Computed values

rev-vdW-DF2 predicts that AsF₅ (arsenic pentafluoride) [I4/m] has a lattice constant c of 3.875 Å, a theoretical density of 3.507 g/cc and a distance from fluorine to the furthest atom in its first coordination sphere of 1.938 Å. DFT-PBE gives rutile germanium dioxide (under biaxial strain of +2% in the (100) plane) a lattice constant c of 2.966 Å, a theoretical density of 5.830 g/cc, a mean nearest-neighbour (NN) spacing of 1.922 Å, a shortest bond length from O to its first coordination sphere of 1.922 Å, a distance from oxygen to the furthest atom in its first coordination sphere of 1.949 Å and a (100) out-of-plane strain of -2.115 %. Measurements on unstrained GeO2 (rutile, P42/mnm) find a = 4.39, c = 2.86 Å. Measurements on unstrained GeO2 (tetragonal, P42/mnm) find a density of 6.239 g/cm³ (298 K). DFT-PBEsol gives Ba₂CaWO₆ (barium calcium tungstate) [I4/m] (under biaxial strain of -1.2% in the (110) plane) a lattice constant c of 8.328 Å, a theoretical density of 6.873 g/cc, a mean nearest-neighbour (NN) spacing of 2.119 Å, a shortest bond length from O to its first coordination sphere of 1.920 Å, a distance from oxygen to the furthest atom in its first coordination sphere of 1.937 Å and a (110) out-of-plane strain of 0.773 %. Experiment gives unstrained Ba2CaWO6 (I4/m) a = 5.936, c = 8.393 Å (powder X-ray diffraction). DFT-PBE gives Zn2SeTe [P3m1] (+1% biaxial strain in the (10-10) plane) a lattice constant c of 6.984 Å, a theoretical density of 5.207 g/cc, a mean nearest-neighbour (NN) spacing of 2.545 Å, a shortest bond length from Te to its first coordination sphere of 2.632 Å, a distance from tellurium to the furthest atom in its first coordination sphere of 2.696 Å and a (10-10) out-of-plane strain of -0.734 %. DFT-PBEsol predicts that Si3CGe2 [P3m1] (-1.5% biaxial strain in the (10-10) plane) has a lattice constant c of 8.943 Å, a theoretical density of 3.934 g/cc, a mean nearest-neighbour (NN) spacing of 2.131 Å, a shortest bond length from Ge to its first coordination sphere of 2.288 Å, a distance from germanium to the furthest atom in its first coordination sphere of 2.349 Å and a (10-10) out-of-plane strain of 1.179 %. DFT-r2SCAN predicts that RhHgPb₄ [I422] (uniaxial strain ∥ [100]: +0.75%) has a lattice constant c of 5.729 Å, a theoretical density of 12.29 g/cc, a mean nearest-neighbour (NN) spacing of 3.016 Å, a shortest bond length from Rh to its first coordination sphere of 2.865 Å, a distance from rhodium to the furthest atom in its first coordination sphere of 3.115 Å and a strain averaged over the two transverse directions of -0.268 %. DFT-r2SCAN predicts that TiRuO4 [P-421m] (-0.5% biaxial strain in the (100) plane) has a lattice constant c of 5.884 Å, a theoretical density of 5.643 g/cc, a mean nearest-neighbour (NN) spacing of 1.932 Å, a shortest bond length from Ru to its first coordination sphere of 1.931 Å, a distance from ruthenium to the furthest atom in its first coordination sphere of 2.014 Å and a (100) out-of-plane strain of 0.682 %. DFT-PBEsol gives GaAl₂P₃ [I-4m2] (under biaxial strain of -2% in the (100) plane) a lattice constant c of 16.04 Å, a theoretical density of 3.026 g/cc, a mean nearest-neighbour (NN) spacing of 2.334 Å, a shortest bond length from Al to its first coordination sphere of 2.334 Å, a distance from aluminum to the furthest atom in its first coordination sphere of 2.355 Å and a (100) out-of-plane strain of 1.356 %. DFT-PBEsol gives Ga2AlPAs2 [I-4m2] (+0.75% uniaxial strain along [100]) a lattice constant c of 16.73 Å, a theoretical density of 4.378 g/cc, a mean nearest-neighbour (NN) spacing of 2.413 Å, a shortest bond length from P to its first coordination sphere of 2.381 Å, a distance from phosphorus to the furthest atom in its first coordination sphere of 2.387 Å and a strain averaged over the two transverse directions of -0.177 %. rev-vdW-DF2 predicts that LiSbO2 [P4mm] (+1.6% uniaxial strain along [110]) (remark: doubtful) has a lattice constant c of 3.970 Å. DFT-PBEsol gives YScInN₃ [P3m1] (under biaxial strain of +0.8% in the (10-10) plane) a lattice constant c of 8.013 Å, a theoretical density of 6.283 g/cc, a mean nearest-neighbour (NN) spacing of 2.301 Å, a shortest bond length from In to its first coordination sphere of 2.318 Å, a distance from indium to the furthest atom in its first coordination sphere of 2.379 Å and a (10-10) out-of-plane strain of -0.483 %. DFT-PBEsol gives CaCdMo₂O₈ [I-4] (under biaxial strain of -0.5% in the (100) plane) a lattice constant c of 11.13 Å, a theoretical density of 5.274 g/cc, a mean nearest-neighbour (NN) spacing of 1.874 Å, a shortest bond length from Cd to its first coordination sphere of 2.379 Å, a distance from cadmium to the furthest atom in its first coordination sphere of 2.425 Å and a (100) out-of-plane strain of 0.509 %.